Calculated properties

Q: What does AM05 give for β-Ni₄Mo (remark: doubtful: it includes the strain energy of another functional's geometry)?
A: The formation energy from the elements is -0.09 eV/atom.

Task: estimate the PBE result for a neutral Mg-on-Zn antisite in MgZn2O3 [P-3m1] (under +3% of biaxial strain in the (0001) plane ({111} on the underlying cubic axes), 24-atom cell, from the pure elements) (remark: doubtful: it includes the strain energy of another functional's geometry).
Answer: E_form -2.82 eV

Task: estimate the LDA result for rhombohedral RuVO₃ (ruthenium vanadium oxide) [R3c, no. 161].
Answer: theoretical band gap Eg 0.00 eV

Task: estimate the SevenNet-0 (machine-learned potential) result for Y2O3 [R-3c].
Answer: stiffness matrix element C44 62.33 GPa, ν_VRH 0.314, polycrystalline longitudinal sound velocity 6.564 km s⁻¹, isotropic aggregate VS 3.421 km s⁻¹ and elastic Debye temperature θD 462.5 K
Measurements on Y2O3 (Ia-3) find a Poisson's ratio of 0.299 (polycrystal, 293 K), a longitudinal speed of sound of 6.931 km/s (polycrystal, 99.7% dense, ultrasonic), a transverse speed of sound of 3.712 km/s (polycrystal, 99.7% dense, ultrasonic) and a Debye temperature of 460 K (approximate).

Q: What does PBEsol give for the (100) surface plane of tetragonal intermetallic RuNiAl₃ [I4mm, no. 107] (10.7 Å thick)?
A: The γ_surf is 2.51 J/m².

Q: What does PBE give for orthorhombic ReTaS₂Te₂ [Imm2, no. 44]?
A: The density of states within about 0.4 eV of the Fermi energy is 0.477 states/eV per atom.

Task: estimate the PBE+D3(BJ) result for HfTi4Se10 [P-3m1].
Answer: density of states within about 0.4 eV of the Fermi energy 0.295 states/eV per atom

Q: What does PBE+D3(BJ) give for a gallium-for-zinc substitution in γ-zinc chloride (site fraction 1/8)?
A: The substitution energy is 1.44 eV.

Q: What does PBE+D3(BJ) give for the (10-10) surface of Li2HCl [R-3m] (6.7 Å film)?
A: The E_vac − E_VBM is 4.48 eV.

Q: What does r²SCAN+rVV10 give for the (010) surface plane of monoclinic Sn₂GeSi [Cm, no. 8] (5.5 Å thick)?
A: The theoretical band gap Eg is 0.00 eV.

Q: What does PBEsol+D3(BJ) give for the (110) surface plane of chalcopyrite SnMgAs₂ (6.5 Å thick)?
A: The E_vac − E_CBM is 4.59 eV.

Q: What does PBE give for tetragonal LiInTe₂ (lithium indium telluride) [I4/mcm, no. 140]?
A: The average electron effective mass is 0.20 m₀.

Task: estimate the PBE result for a phosphorus-for-tellurium substitution in a sheet of In₂TeSe (with 25% phosphorus).
Answer: thickness between the outermost atoms 5.453 Å, avg. dopant–NN distance (3 neighbors) 2.528 Å and change in the in-plane area per atom -0.406 %

Task: estimate the SevenNet-0 (machine-learned potential) result for monoclinic Si₃C₂Ge [C2, no. 5].
Answer: B0 144 GPa

Q: What does AM05 give for the (110) surface plane of chalcopyrite silver gallium selenide [I-42d, no. 122] (6.4 Å thick) (remark: doubtful: it includes the strain energy of another functional's geometry)?
A: The γ_surf is 0.29 J/m².

Task: estimate the rev-vdW-DF2 result for a neutral vacant selenium site in trigonal ZrSSe [P3m1, no. 156] (supercell size: 27 atoms) (remark: doubtful).
Answer: total spin moment per cell 0.275 Bohr magnetons and maximum site-projected spin moment 0.029 Bohr magnetons